DFT results

tetragonal Cs2ZnCl5 in P4/mmm by GGA-PBEsol -> atomic volume 30.7 A^3/atom
orthorhombic Pt3Ni5 in Cmmm by MACE-MPA-0 (machine-learned potential) -> atomic volume 12.9 A^3/atom
orthorhombic BeZn3S4 in Fmm2 by MACE-MPA-0 (machine-learned potential) -> atomic volume 18.6 A^3/atom
orthorhombic CaMg5ZnCu in Imm2 by PET-OMat-S (machine-learned potential) -> atomic volume 22.3 A^3/atom
orthorhombic Ca4Pd4AsP3 in Fmm2 by r²SCAN -> atomic volume 20.3 A^3/atom
Mn3Zn2Ga2 in C2/m by GGA-PBEsol -> atomic volume 13.1 A^3/atom
hexagonal BaS in P6_3/mmc by SevenNet-l3i5 (machine-learned potential) -> atomic volume 33.3 A^3/atom; vs expt.: BaS (Fm-3m): volume = 32.58 Å³/atom (diffraction)
orthorhombic Au3AgBi2In2 in Pmmm by HSE -> atomic volume 22.4 A^3/atom
monoclinic Cd4TeSe2S in Pm by PET-OMAD-S+D3(BJ) (machine-learned potential) -> atomic volume 27.7 A^3/atom
monoclinic Cs2BaZnCdS4 in Cm by PET-OMat-S (machine-learned potential) -> atomic volume 32.5 A^3/atom
monoclinic Hf3NbN4 in C2/c by r²SCAN -> atomic volume 11.3 A^3/atom
tetragonal Nb2CoIr5 in I4/mmm by GGA-PBEsol -> atomic volume 14.2 A^3/atom
rhombohedral Sr2In3GaO8 in R-3m by HSE -> atomic volume 14.4 A^3/atom
monoclinic Li3Cu2O4 in C2/m by GGA-PBEsol -> atomic volume 9.7 A^3/atom; vs expt.: volume = 9.74 Å³/atom (diffraction)
Ti2GaC MAX phase in P63/mmc by SevenNet-l3i5 (machine-learned potential) -> atomic volume 13.8 A^3/atom
orthorhombic TiW2Al9 in Fmmm by HSE -> atomic volume 15.0 A^3/atom
Zr3TaSi2 in Fmm2 by r²SCAN -> atomic volume 18.4 A^3/atom
tetragonal LaRh2B2N in I4/mmm by r2SCAN+rVV10 -> atomic volume 12.5 A^3/atom
LaTiAlGe2 in I-4m2 by GGA-PBEsol -> atomic volume 19.7 A^3/atom
Pt4NiAl2Co3 in Amm2 by EAM (force field) -> atomic volume 13.4 A^3/atom
vacancy-ordered double perovskite Rb2PdBr6 by HSE -> atomic volume 33.3 A^3/atom; vs expt.: volume = 27.94 Å³/atom (diffraction)
monoclinic Ba3CaZn4Sn4 in C2/m by PET-OMat-S (machine-learned potential) -> atomic volume 30.7 A^3/atom
tetragonal Ti2Ta3NbMn6 in I4mm by MACE-MPA-0 (machine-learned potential) -> atomic volume 14.0 A^3/atom
Ca2AuO2Cl in R-3m by GGA-PBEsol -> atomic volume 18.5 A^3/atom